First-principles data

compound & space group & method & calculated VBM–CBM gap [eV] & experimental value \\
\hline
F13 Li2 Mg10 N3 & I4/mmm, #139 & HSE & 4.6 & - \\
LuCuSe2 & P3m1 & r²SCAN & 1.4 & - \\
Be1 Ge1 N2 & Pmc2₁, #26 & HSE & 4.8 & band gap = 4.9 eV (powder, diffuse reflectance) \\
Li3 Nb1 S8 Zn4 & P-4, #81 & HSE & 2.2 & - \\
Ge2 Li4 N6 Sr3 & Cm, #8 & HSE & 3.4 & - \\
Rb2HgF4 & Cmce & HSE & 3.7 & - \\
NbW3C4 & P63/mmc & r²SCAN & 0.0 & - \\
rocksalt zinc sulfide & Fm-3m, #225 & HSE & 0.7 & ZnS (phase not stated): band gap = 3.54 eV (300 K, direct) \\
Mo1 Te1 & P6₃/m, #176 & r²SCAN & 0.0 & - \\
F6 N2 Zr3 & P-62m, #189 & HSE & 4.4 & - \\
Ag1 Cu1 Pd2 & R-3m, #166 & r²SCAN & 0.0 & - \\
In2 Ni4 O12 Rh1 Sb1 & R3, #146 & r²SCAN & 0.0 & - \\